DFT results

| Compound | Symmetry | Functional | Volume [Å³ per atom] | experiment |
|---|---|---|---|---|
| SbBF8 | Cmcm | r²SCAN+rVV10 | 12.8 | - |
| ThAs2 | Pnma | r2SCAN meta-GGA | 24.3 | ThAs2 (P4/nmm): volume = 23.86 Å³/atom (diffraction) |
| RbBiO2 | C2/c | r2SCAN meta-GGA | 21.4 | - |
| Y6Al3O | Cmc21 | r2SCAN meta-GGA | 25.6 | - |
| Ge2SiAs3 | C2/m | r2SCAN meta-GGA | 24.7 | - |
| PbCo2Zr2 | P4/mbm | r2SCAN meta-GGA | 17.9 | - |
| Ag3C2O6 | P-1 | HSE06 hybrid DFT | 15.1 | - |
| Ba2Mg17 | R-3m | r²SCAN+rVV10 | 26.4 | - |